monoclinic S [#5] / MACE-MPA-0+D3(BJ) (machine-learned potential) (remark: doubtful: it relaxed to a cell whose proportions differ from the given one's by over 8%) / cell volume per atom 27 Å³ per atom; vs lab value: S (Fddd): volume = 25.52 Å³/atom (diffraction)
CaSbAsO6 [P312] / r2SCAN+D3(BJ) / cell volume per atom 12 Å³ per atom
monoclinic Zn5S3Te2 [#5] / Stillinger-Weber (force field) / cell volume per atom 23 Å³ per atom
Ta2O5 [Pmmn] / SevenNet-l3i5 (machine-learned potential) / cell volume per atom 14 Å³ per atom; vs lab value: Ta2O5 (Pmmm): volume = 12.73 Å³/atom (diffraction)